Computed values

DFT-PBEsol run on KBrF6 (R-3) (remark: without LO-TO splitting) finished: highest optical phonon frequency at Γ = 556 1/cm; vs observed: highest zone-centre phonon = 566 cm⁻¹ (powder, Raman spectroscopy at room temperature)
optB86b-vdW run on 1T-TaSe2 (P-3m1) finished: calculated electronic band gap = 0.00 eV; vs observed: TaSe2 (2H, P63/mmc): band gap = 0 eV (a metal, no gap)
r²SCAN+rVV10 run on RuIr4 (R-3m) finished: density of states within about 0.2 eV of the Fermi energy = 0.855 states/eV per atom
DFT (LDA) run on MgHg2ZnTe4 (R3m) finished: electron band mass = 0.03 m0
DFT-PBEsol run on double perovskite NaLa2TaO6, +3% uniaxial deformation along [100] (remark: without LO-TO splitting) finished: highest optical phonon frequency at Γ = 721 1/cm
DFT-PBEsol run on ordered CdS0.75Se0.25 (Cm) (remark: doubtful) finished: ⟨ε∞⟩ = 6.641, polarization-averaged long-wavelength refractive index = 2.577; vs observed: CdS0.75Se0.25 (alloy, P63mc): refractive index = 2.32 (film, transmission)
DFT-r2SCAN run on Ca2Ni3 (P-3m1) finished: enthalpy of formation = -0.09 eV per atom
revPBE0+SOC run on ThCdNAs (R-3m) (remark: without LO-TO splitting) finished: highest optical phonon frequency at Γ = 550 1/cm
PET-OMAD-S (machine-learned potential) run on Ca3CuAl3Sn2 (P-62m) finished: elastic stiffness c44 = 50.82 GPa, Hill-averaged Poisson ratio = 0.219, polycrystalline longitudinal elastic wave velocity vl = 4.999 km/s, transverse sound velocity vt of the polycrystalline aggregate = 3.000 km/s, ΘD (elastic) = 352.4 K
DFT-r2SCAN run on MgHg3SeTe3 (Amm2) finished: Hill shear modulus = 13.08 GPa, E_VRH = 35.47 GPa, highest Γ-point phonon frequency of the simulation cell = 259.9 1/cm, Hill-averaged Poisson ratio = 0.356, polycrystalline longitudinal elastic wave velocity vl = 2.948 km/s, transverse sound velocity vt of the polycrystalline aggregate = 1.393 km/s
DFT-r2SCAN run on SrY2F8 (C2/m) finished: ⟨ε∞⟩ = 2.411, polarization-averaged long-wavelength refractive index = 1.553
DFT-PBEsol run on LiBiW2O8 (I-4) finished: atomic volume = 12.7 A^3/atom
DFT-r2SCAN run on NaSr2InI2Br4 (P1), P = 2 GPa finished: static relative permittivity = 9.1
DFT (LDA) run on Sc2AlN3 (Pmmm) (remark: doubtful: it includes the strain energy of another functional's geometry) finished: enthalpy of formation = -2.04 eV per atom
DFT-r2SCAN run on Sc2HfN3 (Immm) finished: enthalpy of formation = -2.18 eV per atom
DFT-PBEsol run on AgHg2AlTe4 (I-42m), P = 3 GPa (remark: without LO-TO splitting) finished: highest optical phonon frequency at Γ = 318 1/cm